Computed values

At the DFT (r2SCAN) level, lanthanum heptatantalate (space group P-6c2) shows a heat of formation of -3.21 eV atom⁻¹.
At the r2SCAN+rVV10 level, Hg2Si3S8 (space group P-4) shows a heat of formation of -0.57 eV atom⁻¹.
At the r2SCAN+rVV10 level, Co2AlRh3S8 (space group P4332) shows a shear modulus μ of 52 GPa and a Young's modulus of 134 GPa.
At the hybrid DFT (HSE06) level, BiSb₃Te₆ (space group R-3m) shows a calculated band-gap energy of 0.52 eV. Experiment gives BiSb3Te6 (alloy, R-3m) a band gap of 0.17 eV (FTIR absorption edge).
According to r2SCAN, intrinsic part, bands filled at 300 K, AsCu₄IrPt₃ (space group Amm2) has a spin Hall conductivity σSH from the r2SCAN meta-GGA of 535 ħ/e S/cm and a r2SCAN spin Hall conductivity with spin polarization parallel to the spin current of 351 ħ/e S/cm.
At the DFT (r2SCAN) level, CaAl4O7 (space group C2/c) shows a static dielectric constant of 8.7. In the lab, it shows a static permittivity of 8.45 (powder, microwave dielectric measurement).
According to r2SCAN+rVV10, the (33-1) surface of Mg2HgTe3 (space group Cc) has a surface formation energy of 0.39 J/m^2.
According to DFT (r2SCAN), Zr3C2Cl2 (space group P-3m1) has an atomic volume of 17.3 Å^3/atom.